## hexagonal gallium telluride, applied [11$\bar{2}$0]–[1$\bar{1}$00] shear of +1.8%
rVV10 results
remark: without LO-TO splitting
top optical phonon: 265 cm⁻¹
experiment: GaTe (P63/mmc): highest zone-centre phonon 287.1 cm⁻¹ (film, micro-Raman)

## MgZn$_3$Se$_2$Te$_2$ [P3m1], at a pressure of 8 GPa
MS2 results
computed smallest direct gap: 1.374 eV

## HfPtS4 [P-3m1]
PET-OMAD-S+D3(BJ) (machine-learned potential) results
volume: 18.3 Å³ per atom

## Fe$_2$Ni$_2$Ga [R$\bar{3}$m]
DFT (PBEsol) results
elastic constant C13: 96.83 GPa
elastic constant C33: 351.4 GPa
elastic constant C44: 53.77 GPa
largest spin moment on one atom: 2.452 μB
Poisson's ratio (Hill average): 0.384
longitudinal speed of sound in a polycrystal: 5.403 km/s

## Nb2Ti3Mn [R-3m]
hybrid DFT (HSE06) results
lowest optical phonon at the zone centre (negative if imaginary): 138.2 cm⁻¹

## Na$_3$AgTe [P6$_3$/m]
hybrid DFT (HSE06) results
volume: 29.9 Å³ per atom

## MgHf$_2$Sn [P4/mmm]
PET-OMAD-S (machine-learned potential) results
shear modulus (Hill average): 37.50 GPa
Young's modulus (Hill average): 98.49 GPa
elastic constant C11: 104.3 GPa
elastic constant C12: 83.69 GPa
elastic constant C13: 71.59 GPa
elastic constant C33: 129.0 GPa

## FeCo3Sn8 [P422]
PET-OMat-S (machine-learned potential) results
bulk modulus: 83 GPa